DFT results

With HSE06+D3, we obtain for monoclinic BrI₂ (C2) (+1% axial strain in the [010] direction) (remark: doubtful: it relaxed to a cell whose proportions differ from the given one's by over 8%) a lowest zone-centre optic mode frequency (negative when imaginary) of 19.49 cm-1.
With TM, we obtain for Mg2AsP7 (P1) a mean atomic volume of 19.6 Å^3/atom.
Calculations on tetragonal Cu₂GaPSe₄ (I4̄2m) (in the Cu₂GaAsSe₄ lattice) with PET-OMat-S (machine-learned potential) (remark: without LO-TO splitting) yield a highest optical phonon frequency at Γ of 224 cm-1.
Calculations on orthorhombic InMg₂N₄P (Pmn2₁) with EV93 (remark: doubtful) yield a hole effective mass mh* harmonically averaged over directions of 1.727 mₑ.
Calculations on cubic NiTi₂W (Fm3̄m) (+1% axial strain in the [001] direction) with HSE06 hybrid DFT yield a calculated energy band gap of 0.00 eV.
With HISS, we obtain for orthorhombic Ba₂O₃Sc (Immm) a DOS near EF (about ±0.2 eV) of 0.105 states/eV per atom.
With r2SCAN meta-GGA, we obtain for AlGa3N3P (Cm) a formation energy of -0.57 eV per atom.
With r2SCAN meta-GGA, we obtain for Nb2AlC (R-3m) (-1.5% biaxial strain in the (0001) plane) a mean atomic volume of 14.6 Å^3/atom.
Calculations on SiO2 (I41/amd) with HSE06 hybrid DFT yield a calculated lowest direct bandgap of 9.153 eV. Measurements on SiO2 (P42/mnm) find an optical gap of 8.75 eV (single crystal, 290 K, optical absorption threshold).
With HSE06 hybrid DFT, we obtain for rhombohedral AlBN₂ (R3m) (3 GPa) a calculated lowest direct bandgap of 5.210 eV.
Calculations on Heusler Co₂FeSi ((001) plane strained biaxially by +1.5%) with WC yield a net spin moment of 1.31 μB/atom. Experiment gives unstrained Co2FeSi (L2_1, Fm-3m) a saturation moment per atom of 1.5 μB (5 K, bulk, prepared at 1000 C).
With HSE06 hybrid DFT, we obtain for cubic AuNbTi₂ (Fm3̄m) an elastic stiffness constant C44 of 47.47 GPa, a Poisson's ratio (Voigt–Reuss–Hill average) of 0.335, a longitudinal wave velocity of the polycrystalline aggregate of 4.978 km/s, an isotropic aggregate VS of 2.481 km/s and a θD^el of 326.2 K.
Calculations on Zr4AgCu (P4/mmm) with HSE06 hybrid DFT yield a mean atomic volume of 20.5 Å^3/atom.
With SOGGA, we obtain for AgAu5Ga2 (I4/mmm) (remark: doubtful) a DOS near EF (about ±0.2 eV) of 0.261 states/eV per atom.
Calculations on rhombohedral Hf₂N₆TaTi₃ (R32) with r²SCAN-L yield a DOS near EF (about ±0.4 eV) of 0.374 states/eV per atom.
With PET-MAD-S 1.6 (machine-learned potential), we obtain for Ge5Pb3C6 (Cm) (remark: without LO-TO splitting) a highest optical phonon frequency at Γ of 1659 cm-1.
Calculations on rhombohedral AgCa₂Pt₃ (R3̄m) with r2SCAN meta-GGA yield a phonon resistivity ρph perpendicular to c at room temperature of 20.86 μΩ·cm, a phonon contribution to the c-axis resistivity at room temperature of 20.50 μΩ·cm, an electron-phonon interaction constant lambda of 0.347 and a conduction-electron mean free path at room temperature of 8.066 nm.
With r2SCAN meta-GGA, we obtain for tetragonal Ag₅CaGa (I4̄m2) a mean atomic volume of 19.1 Å^3/atom.
Calculations on monoclinic MgPb₂Se₄Sn (C2/m) with DFT (PBEsol) yield a lowest zone-centre optic mode frequency (negative when imaginary) of 48.20 cm-1.
With r²SCAN+D3(BJ)-ATM, we obtain for monoclinic LiNb₂O₈Ta (Cm) (remark: doubtful) a hole effective mass mh* harmonically averaged over directions of 3.788 mₑ.
Calculations on Ga2AlP3 (I-4m2) (+0.75% biaxial strain in the (001) plane) with DFT (PBEsol) yield a mean atomic volume of 20.4 Å^3/atom.
With SevenNet-l3i5 (machine-learned potential), we obtain for tetragonal ordered GaSb₀.₅P₀.₅ (I4̄2d) a lowest zone-centre optic mode frequency (negative when imaginary) of 78.61 cm-1.
With HSE06 hybrid DFT, we obtain for monoclinic CGeSi₃Sn₅ (Cm) (0.5 GPa) a calculated energy band gap of 0.00 eV.
With rVV10, we obtain for rhombohedral As₂BaTe₄ (R3̄m) an elastic stiffness constant C44 of 32.42 GPa, a Poisson's ratio (Voigt–Reuss–Hill average) of 0.258, a longitudinal wave velocity of the polycrystalline aggregate of 3.414 km/s, an isotropic aggregate VS of 1.950 km/s and a θD^el of 200.6 K.
Calculations on tetragonal GeRu₄Zn₂Zr (P4/mmm) with DFT (PBEsol) yield a DOS near EF (about ±0.2 eV) of 0.963 states/eV per atom, a G_Hill of 92.60 GPa, an E_Hill of 242.8 GPa, an elastic stiffness constant C11 of 348.6 GPa, an elastic stiffness constant C12 of 119.5 GPa and an elastic stiffness constant C13 of 172.9 GPa.
With SevenNet-0 (machine-learned potential), we obtain for orthorhombic BHf₄N (Cmmm) (remark: without LO-TO splitting) a highest optical phonon frequency at Γ of 485 cm-1.
Calculations on tetragonal MoN₂NbTi₂ (P4mm) with HSEsol yield a DOS near EF (about ±0.4 eV) of 0.361 states/eV per atom.
With DFT (PBEsol), we obtain for rhombohedral Cs₄IP (R3̄m) a G_Hill of 3.50 GPa, an E_Hill of 9.22 GPa, an elastic stiffness constant C11 of 13.51 GPa, an elastic stiffness constant C12 of 6.85 GPa, an elastic stiffness constant C13 of 5.82 GPa and an elastic stiffness constant C33 of 11.73 GPa.
Calculations on hexagonal BeKSb (P6₃/mmc) with rVV10 yield a mean atomic volume of 27.6 Å^3/atom.
Calculations on Rb2PdF3I (Amm2) with HSE06 hybrid DFT yield a calculated lowest direct bandgap of 2.034 eV.
With MACE-MPA-0+D3(BJ) (machine-learned potential), we obtain for orthorhombic CdCu₂S₂SiTe₂ (Fmm2) a G_Hill of 17.74 GPa, an E_Hill of 48.65 GPa, a highest Γ-point phonon frequency of the simulation cell of 422.5 cm-1, an enthalpy of mixing ΔH_mix from the I4̄2m end members Cu₂CdSiS₄ and Cu₂CdSiTe₄ of 36.98 meV per atom, a Poisson's ratio (Voigt–Reuss–Hill average) of 0.371 and a longitudinal wave velocity of the polycrystalline aggregate of 4.045 km/s.
Calculations on Ga4AlN2As3 (R3m) (-0.5% biaxial strain in the (0001) plane) with PET-OMat-S (machine-learned potential) yield a lowest zone-centre optic mode frequency (negative when imaginary) of 42.81 cm-1.